LDA run on beta-tungsten diphosphide finished: formation energy from the elements = -0.5 eV/atom
PBE run on AgCrSe2 (R3m), S substituting for Se (6-fold site), 1 in 14 (remark: doubtful) finished: calculated largest gap near EF = 0.381 eV, calculated electronic gap between occupied and empty levels = 0.381 eV [measured: undoped AgCrSe2 (ordered layered phase, R3m): band gap 0.5 eV (single crystal, optical conductivity from reflectivity)]
PBEsol run on monoclinic ordered TiGe0.5Si1.5 (P2/c) finished: D(E) averaged from about 0.4 eV below to about 0.4 eV above EF = 0.355 states/eV per atom
SevenNet-0 (machine-learned potential) run on Co2GeSi (P21) finished: mean atomic volume = 12 Å3/atom
PBE0+D4 run on rhombohedral ordered In0.5Al1.5O3 (R3) finished: calculated largest gap near EF = 5.972 eV, calculated electronic gap between occupied and empty levels = 5.972 eV
r2SCAN run on monoclinic HfO2 (P21/c), neutral Hf vacancy, 24-atom cell finished: net spin magnetisation per cell = 4 Bohr magnetons, largest local magnetic moment (spin contribution) = 0.739 Bohr magnetons
LDA run on L10 CoNi (P4/mmm) finished: net magnetic moment μ = 1.1 μB per atom [measured: Co0.5Ni0.5 (alloy, fcc, Fm-3m): saturation moment per atom 1.173 μB (298 K)]
HSE06 run on alpha-tin selenide, 2D sheet, 3 layers finished: calculated Eg = 1.2 eV [measured: SnSe (alpha phase monolayer, staggered black-phosphorus type, Pnma): band gap 2.12 eV (monolayer, film, 4.2 K, scanning tunneling spectroscopy)]
PBE run on hexagonal NbReSi (10-10) surface (P-62m), 11.9 Å film finished: WF = 4.5 eV
LAK run on Pt4Ag4Mg3Pb (Pmm2) (remark: doubtful: it includes the strain energy of another functional's geometry) finished: formation energy from the elements = -0.1 eV/atom
PW91 run on hcp platinum (11-20) surface (P63/mmc), 6.9 Å film (remark: doubtful: it includes the strain energy of another functional's geometry) finished: surface formation energy = 1.8 J/m² [measured: Pt (Fm-3m): mean surface energy 2.28 J/m² (polycrystal)]
PBE+D3(BJ) run on orthorhombic Bi2Se3 (bismuth selenide) (Pnma), Cr substituting for Bi (site 1 of 2), 6.25% Cr finished: net spin magnetisation per cell = 2.999 Bohr magnetons, largest local magnetic moment (spin contribution) = 2.943 Bohr magnetons
PBE run on bcc niobium, neutral B interstitial defect, 32-atom cell finished: max. displacement of host atoms = 0.466 Å
r2SCAN run on triclinic ordered Sn0.375Si0.625 (P1), neutral Si vacancy (site 1 of 5), 32-atom cell finished: D(E) averaged from about 0.4 eV below to about 0.4 eV above EF = 0.154 states/eV per atom
PBEsol run on monoclinic BeHg2Zn (P21) finished: minimum distance between any two atoms = 2.357 Å
PBEsol run on monoclinic ordered W0.75Mo0.25Ge0.25Si1.75 (Cm), neutral W vacancy (site 1 of 3), 36-atom cell, from the pure elements finished: formation energy = 3.0 eV
r2SCAN+rVV10 run on CdI2-type hafnium diselenide, 2D sheet, 2 layers finished: ionisation energy = 5.8 eV
AM05 run on RhGe (Pnma), (100) surface, 11.3 Å film finished: WF = 4.4 eV
MACE-MPA-0 (machine-learned potential) run on cubic ordered LiMg0.75Hg0.25 (Im-3m) finished: incompressibility = 24 GPa
LDA run on monoclinic Ge2PbSe4Sn (Pm) (remark: doubtful) finished: electron effective mass m* = 0.20 m_0
PBE run on Li3In (I4/mmm), (100) surface, 6.3 Å film finished: mean nearest-neighbour distance = 2.866 Å, slab thickness d between the centres of the outermost atoms = 4.391 Å, minimum distance between any two atoms = 2.833 Å
PBE run on trigonal CuInO2 (copper indium oxide) (P3m1), (11-20) surface, 7.0 Å film finished: electron affinity = 4.6 eV
PET-OMAD-S (machine-learned potential) run on orthorhombic Ge2Si4W3 (Fmm2), neutral Si vacancy (next to 2 Ge, 3 Si and 5 W), 27-atom cell, from the pure elements finished: formation energy = 2.1 eV
PBEsol run on LaB6 (Pm-3m) finished: D(E) averaged from about 0.4 eV below to about 0.4 eV above EF = 0.130 states/eV per atom